tetragonal iron(III) oxyfluoride (I41md)
functional: r2SCAN meta-GGA
calculated minimum direct band gap: 1.48 eV

Sr2NiO3Cl (P4/nmm)
functional: r2SCAN meta-GGA
mean atomic volume: 15.3 A^3/atom

hexagonal Mo3VTlS8 (P63/mmc)
functional: r2SCAN+rVV10
density ρ: 4.63 g/cc
E_hull (compound itself excluded from the hull): 17 meV/atom
cohesion energy: 4.80 eV/atom

monoclinic FeK2O3 (C2/c)
functional: r2SCAN+U
magnetic moment: 0.00 Bohr magnetons per atom

cubic PdBa2TeO6 (Fm-3m)
functional: r2SCAN meta-GGA
largest site-resolved magnetic moment: 1.15 Bohr magnetons
spontaneous magnetization: 0.00 T
ferromagnetic stabilization energy relative to the lowest competing magnetic order: -174 meV per magnetic atom

orthorhombic PdCuO2 (Pmna)
functional: DFT (PBE)
largest site-resolved magnetic moment: 0.41 Bohr magnetons
spontaneous magnetization: 0.00 T
ferromagnetic stabilization energy relative to the lowest competing magnetic order: -33.9 meV per magnetic atom

orthorhombic BeSiF6 (Imm2)
functional: r2SCAN meta-GGA
magnetic moment: 0.00 Bohr magnetons per atom

layered perovskite MgRb2F4
functional: r2SCAN meta-GGA
compression modulus: 47 GPa

cubic perovskite rubidium tantalate
functional: HSE06 hybrid DFT
calculated minimum direct band gap: 3.94 eV

rhombohedral VCrLuO7 (R3)
functional: r2SCAN+U
calculated band gap: 2.57 eV

monoclinic V2O5H2 (C2/m)
functional: r2SCAN+U+rVV10
calculated minimum direct band gap: 1.06 eV

tetragonal cesium tetrabromopalladate (P42/mnm)
functional: HSE06 hybrid DFT
calculated band gap: 2.68 eV

cubic RhRuY2 (Fm-3m)
functional: r2SCAN meta-GGA
calculated band gap: 0.00 eV

tetragonal Hg2GeS4 (I-4)
functional: a fit to the RPA's screening (on r2SCAN's bands)
range-separation parameter μ: 1.25 Å⁻¹

hexagonal CdAgLu (P-62m)
functional: r2SCAN meta-GGA
magnetic moment: 0.00 Bohr magnetons per atom

monoclinic NaBa2LuO6 (C2)
functional: r2SCAN meta-GGA
mean atomic volume: 15.5 A^3/atom

tetragonal Ti2CsF7 (P4/mmm)
functional: r2SCAN meta-GGA
remark: the magnetic order is undecided
magnetic moment: 0.20 Bohr magnetons per atom

tetragonal Ag2EuSi2 (I4/mmm)
functional: DFT (PBE)
ΔEf: -0.38 eV/atom

double perovskite MoFeCa2O6
functional: r2SCAN+U
calculated band gap: 1.06 eV

cubic Be4CoSi (F-43m)
functional: DFT (PBEsol)
ωln: 32.0 meV
defect-free London length λL: 51 nm
clean-limit coherence length: 703 nm
λ⟨ω²⟩: 772 meV²

hexagonal AgGdGe (P-62m)
functional: r2SCAN meta-GGA
mean atomic volume: 21.1 A^3/atom
observed: volume = 20.92 Å³/atom (diffraction)

chalcopyrite ZnSiP2 (I-42d)
functional: HSEsol
ΔEf: -0.39 eV/atom
observed: formation enthalpy = -123.9 kJ/mol

NaNdS2 (R-3m), (10-14) surface
functional: r2SCAN meta-GGA
remark: 4f levels left out
ionization potential: 5.23 eV

tetragonal CuTeI (P4122)
functional: r2SCAN+rVV10
density ρ: 6.03 g/cc
E_hull (compound itself excluded from the hull): 26 meV/atom
cohesion energy: 2.83 eV/atom

trigonal ScCu3S3 (P-31m)
functional: r2SCAN, on the structure from HSE06, of the electrons alone, at long wavelengths
n (r²SCAN): 3.223
birefringence Δn (r2SCAN): 0.235

tetragonal Ir4FeMn (P4/mmm)
functional: r2SCAN meta-GGA
largest site-resolved magnetic moment: 3.42 Bohr magnetons
spontaneous magnetization: 0.00 T
Fermi-level spin polarization magnitude: 0.0 %
ferromagnetic stabilization energy relative to the lowest competing magnetic order: -250 meV per magnetic atom

Cs2TiTe3O12 (R-3m)
functional: r2SCAN meta-GGA
magnetic moment: 0.00 Bohr magnetons per atom

hexagonal Hg3Tb (P63/mmc)
functional: DFT (PBE)
ΔEf: -0.38 eV/atom

LiMg2Si (Fm-3m)
functional: HSE06 hybrid DFT
ΔEf: -0.02 eV/atom

tetragonal Ho5O5BrCl4 (P4/ncc)
functional: r2SCAN+rVV10
ΔEf: -3.47 eV/atom

cubic Co3GdB (Pm-3m)
functional: r2SCAN meta-GGA
mean atomic volume: 12.3 A^3/atom

tetragonal BiTl3Cl6 (P42/m)
functional: r2SCAN+rVV10
ΔEf: -1.25 eV/atom